First-principles data

Task: estimate the GLLB-SC result for rhombohedral ordered ZnS<sub>0.5</sub>Se<sub>0.5</sub> (space group R3m).
Answer: calculated largest energy gap near the Fermi level 2.712 eV and calculated gap between the highest occupied and lowest unoccupied levels 2.712 eV

Task: estimate the DFT-PBE result for a (010)-oriented orthorhombic Hf-Ta compound HfTa<sub>3</sub> surface (space group Cmmm) (4.7 Å thick film).
Answer: average DOS within approximately ±0.2 eV of the Fermi level 1.764 states/eV per atom

Task: estimate the revPBE result for hexagonal Li<sub>2</sub>AgP (lithium silver phosphide) (space group P6<sub>3</sub>/mmc).
Answer: calculated band gap 0.00 eV

Task: estimate the rev-vdW-DF2 result for monoclinic ordered GeSe<sub>0.5</sub>Te<sub>0.5</sub> (space group P2<sub>1</sub>/m).
Answer: unit cell dimension a 4.277 Å, unit-cell edge length b 4.087 Å, c-axis lattice parameter 11.80 Å, ρ 5.711 g/cm3, mean nearest-neighbour (NN) spacing 2.683 Å and β (conventional cell) 97.19 degrees

Q: What does DFT-PBEsol give for a B substitutional on C (BC) in rhombohedral ScTaC<sub>2</sub> (scandium tantalum carbide) (space group R-3m) (sublattice concentration 1/14)?
A: The average DOS within approximately ±0.4 eV of the Fermi level is 0.194 states/eV per atom.

As measured, WS2 (R3m) has an optical gap of 2.02 eV (film, 1 layer, photoluminescence band centre).
Q: What does revTPSS give for an ultrathin sheet of rhombohedral WS<sub>2</sub> (1-layer-thick film)?
A: The calculated band gap is 1.85 eV.

Task: estimate the HSE06@PBE result for the (010) face of orthorhombic Ga<sub>2</sub>AlAs<sub>3</sub> (gallium aluminum arsenide) (space group Imm2) (6.0 Å thick film).
Answer: calculated direct band gap 1.401 eV

Task: estimate the DFT-PBEsol result for orthorhombic Rh-Co-Cu-Ni compound Rh<sub>2</sub>CoCu<sub>3</sub>Ni<sub>2</sub> (space group Fmm2) (remark: doubtful: it includes the strain energy of another functional's geometry).
Answer: ΔE<sub>mix</sub> vs. Pmm2 RhCo<sub>2</sub>Ni and Pmm2 RhCu<sub>2</sub>Ni 41.66 meV/atom

Q: What does DFT-PBEsol give for trigonal W-Mo compound WMo<sub>2</sub> (space group P-3m1)?
A: The average DOS within approximately ±0.4 eV of the Fermi level is 0.607 states/eV per atom.

Q: What does MACE-MPA-0 (machine-learned potential) give for monoclinic Li<sub>5</sub>NCl<sub>2</sub> (space group P2/m)?
A: The formation enthalpy is -1.13 eV per atom.

Q: What does DFT-PBEsol give for hexagonal Hf<sub>2</sub>NbMo<sub>3</sub>N<sub>6</sub> (hafnium niobium molybdenum nitride) (space group P-62m)?
A: The bulk modulus B<sub>0</sub> is 329 GPa.

Q: What does DFT-PBE give for an ultrathin sheet of orthorhombic ordered W<sub>0.5</sub>Mo<sub>0.5</sub>Se<sub>2</sub> (space group Pmma) (layer count 3)?
A: The ionization energy is 4.94 eV.

Q: What does DFT-r2SCAN give for a Pd substitutional on Cu (PdCu) in tetragonal CuAgGa<sub>2</sub>Se<sub>4</sub> (copper silver gallium selenide) (space group I-4) (sublattice concentration 1/4)?
A: The unit cell dimension a is 5.854 Å, the c-axis lattice parameter is 10.99 Å, the average distance from the dopant site to its 4 nearest neighbors is 2.511 Å and the volume change per atom is 0.891 %.

Task: estimate the DFT-PBEsol result for a Bi substitutional on Te (BiTe) in rhombohedral PbSnSTe (space group R3m) (sublattice concentration 1/7) (remark: doubtful).
Answer: energy of substitution 1.21 eV

Q: What does DFT-PBEsol give for the (100) face of tetragonal YCuAs<sub>2</sub> (yttrium copper arsenide) (space group P4/nmm) (5.8 Å thick film)?
A: The γ<sub>surf</sub> is 1.37 J/m2.

Q: What does PBE0@PBE give for monoclinic InAlMgO<sub>4</sub> (indium aluminum magnesium oxide) (space group Cm)?
A: The calculated band gap is 4.76 eV.